Calculated properties

DFT-PBEsol run on wurtzite GaN (P63mc), -2% uniaxial strain along [1-100] finished: unit-cell parameter a = 3.139 angstrom, cell parameter along the c axis = 5.199 angstrom, D_calc = 6.183 g/cm^3, mean nearest-neighbour (NN) spacing = 1.932 angstrom, minimum distance from Ga to its nearest neighbors = 1.932 angstrom, d_max from Ga to its first coordination shell = 1.950 angstrom [experiment: unstrained GaN (P63mc): density = 6.095 g/cm³; unstrained GaN (hexagonal, P63mc): a = 3.19, c = 5.177 Å (polycrystal, powder X-ray diffraction)]
PBE+D3(BJ) run on HfZrS3Se (P3m1), +2.4% biaxial strain in the (0001) plane finished: unit-cell parameter a = 3.730 angstrom, cell parameter along the c axis = 11.53 angstrom, D_calc = 5.318 g/cm^3, mean nearest-neighbour (NN) spacing = 2.586 angstrom, minimum distance from Se to its nearest neighbors = 2.701 angstrom, d_max from Se to its first coordination shell = 2.701 angstrom
WC run on Sr2ZrVO6 (P4/mmm), +4.5% biaxial strain in the (001) plane finished: magnetic moment = 0.10 Bohr magnetons per atom
MS2 run on SnSiO4 (P2, no. 3) (remark: doubtful: it includes the strain energy of another functional's geometry) finished: heat of formation = -2.18 eV per atom
DFT (r2SCAN) run on Sn2ZrS3Se3, sheet finished: electron affinity χ = 5.71 eV
DFT-PBE run on ZrTi2S6 (P-3m1, no. 164) (remark: doubtful: it includes the strain energy of another functional's geometry) finished: heat of formation = -1.36 eV per atom
DFT (LDA) run on PZT 50/50 (Pmm2, no. 25) (remark: doubtful) finished: effective mass of electrons = 1.12 mₑ
WC run on Cd2SSe (P3m1), +2% uniaxial strain along [0001] finished: calculated energy gap = 0.45 eV
r2SCAN+rVV10 run on CdI2-type iron(II) iodide finished: mean atomic volume = 31.1 Å^3/atom
rSCAN run on yttrium tantalate (P-4m2, no. 115) finished: calculated lowest direct bandgap = 3.355 eV [experiment: YTaO4 (C2/c): optical gap = 5.0 eV (single crystal, absorption edge from Tauc plots of polarized transmittance)]
HSEsol run on SnGeBi4Te8, sheet, ΔL/L0 = +2% along the in-plane direction orthogonal to a shortest lattice vector, other dimensions clamped (remark: doubtful: the step to a band edge, which was taken from another method's bands, may not hold here) finished: IP = 5.47 eV
SevenNet-0+D3(BJ) (machine-learned potential) run on LiBiO3 (R-3c) (remark: without LO-TO splitting) finished: highest phonon wavenumber at q = 0 (without LO–TO splitting) = 600 cm^-1
hybrid DFT (HSE06) run on In7PAs6 (R3, no. 146), (11-20) in-plane biaxial strain of +1.5% finished: calculated lowest direct bandgap = 0.379 eV
DFT (r2SCAN) run on PbCdLi2 (F-43m, no. 216) finished: heat of formation = -0.32 eV per atom
DFT-PBEsol run on NbTiPb2Se6 (P-3m1, no. 164) finished: heat of formation = -0.61 eV per atom
r2SCAN+rVV10 run on Al2RhRu (P4/mmm, no. 123) finished: calculated energy gap = 0.00 eV
DFT-PBEsol run on PdCo2RuSi8 (Pmmm, no. 47), under 12 GPa pressure finished: density of states N(E) averaged over approximately EF ± 0.4 eV = 0.283 states/eV per atom
DFT-PBE run on VTa2Si6 (Fmmm) finished: D_calc = 7.521 g/cm^3, mean nearest-neighbour (NN) spacing = 2.631 angstrom, unit-cell parameter a = 4.602 angstrom, b lattice parameter = 8.102 angstrom, cell parameter along the c axis = 13.77 angstrom, mean Ta-site bond distance (CN = 10) = 2.682 angstrom
DFT-PBEsol run on BiAuSSe (R3m, no. 160), under 3 GPa pressure finished: reciprocal of the direction-averaged inverse hole effective mass = 0.528 mₑ
MACE-MPA-0 (machine-learned potential) run on Al3GaO6 (R3, no. 146) finished: bulk modulus = 226 GPa
PBE+U run on SnFeNaO4 (Pmc21, no. 26) finished: heat of formation = -1.95 eV per atom
DFT (LDA) run on Ni3PdPt4Si8 (Pm, no. 6), (001) in-plane biaxial strain of -2.4% finished: mean atomic volume = 13.2 Å^3/atom
PBE+D4 run on Cu3Se2 (P-421m), -1% biaxial strain in the (001) plane finished: density of states N(E) averaged over approximately EF ± 0.2 eV = 0.827 states/eV per atom
rSCAN run on MoMg2N2Br (P-6m2, no. 187) (remark: doubtful) finished: density of states N(E) averaged over approximately EF ± 0.2 eV = 0.338 states/eV per atom
WC run on Sn2AuCo5 (Amm2, no. 38) finished: magnetic moment = 0.59 Bohr magnetons per atom
DFT-PBE run on Zr2Nb4C3N3 (P3m1), on the lattice of Ta2Nb4C3N3 finished: mean nearest-neighbour (NN) spacing = 2.200 angstrom, mean Zr-site bond distance (CN = 6) = 2.264 angstrom
DFT-PBEsol run on Ni5CoO6 (P-3m1, no. 164) (remark: doubtful) finished: heat of formation = -0.63 eV per atom
DFT-PBEsol run on NbTaHfN3 (Imm2, no. 44) finished: mean atomic volume = 10.8 Å^3/atom
DFT-PBE run on RuMoSr2Ba2O8 (Amm2, no. 38), (001) in-plane biaxial strain of -1% finished: d_max from Mo to its first coordination shell = 2.089 angstrom, out-of-plane strain normal to (001) = 0.686 %
DFT-PBEsol run on A15 V3Au (Pm-3n) finished: D_calc = 10.45 g/cm^3, mean nearest-neighbour (NN) spacing = 2.475 angstrom, unit-cell parameter a = 4.808 angstrom, mean Au-site bond distance (CN = 12) = 2.688 angstrom [experiment: a = 4.876 Å (A15)]
DFT (r2SCAN) run on tungsten trioxide (P-421m, no. 113), ε = +1.5% along [110], all other strain components zero (remark: without LO-TO splitting) finished: highest phonon wavenumber at q = 0 (without LO–TO splitting) = 1041 cm^-1
DFT-PBE run on dimolybdenum carbide (Pbcn, no. 60), +3% [100] uniaxial strain finished: unit-cell parameter a = 4.890 angstrom, b lattice parameter = 5.994 angstrom, cell parameter along the c axis = 5.163 angstrom, D_calc = 8.951 g/cm^3, mean nearest-neighbour (NN) spacing = 2.107 angstrom, minimum distance from Mo to its nearest neighbors = 2.107 angstrom [experiment: Mo2C (orthorhombic beta phase, Pbcn): a = 4.733, b = 6.029, c = 5.205 Å (300 K, Pbcn setting, powder XRD, on the paper's own axes); unstrained Mo2C (orthorhombic, Pbcn): density = 9.18 g/cm³ (298 K)]